{"compound": "ordered Ta0.5Nb0.5Al2", "space_group": "P2", "method": "GGA-PBEsol", "formation energy [eV per atom]": -0.2}
{"compound": "NbTi3Hf2N6", "space_group": "Cm", "method": "SevenNet-0 (machine-learned potential)", "remark": "without LO-TO splitting", "highest zone-center phonon frequency [cm⁻¹]": 570}
{"compound": "zirconium mononitride", "space_group": "P63/mmc", "method": "r²SCAN", "volume [Å³ per atom]": 12, "lab value": "ZrN (Fm-3m): volume = 11.99 Å³/atom (diffraction)"}
{"compound": "VWSi2", "space_group": "Pmc21", "method": "SevenNet-0 (machine-learned potential)", "remark": "without LO-TO splitting", "highest zone-center phonon frequency [cm⁻¹]": 431}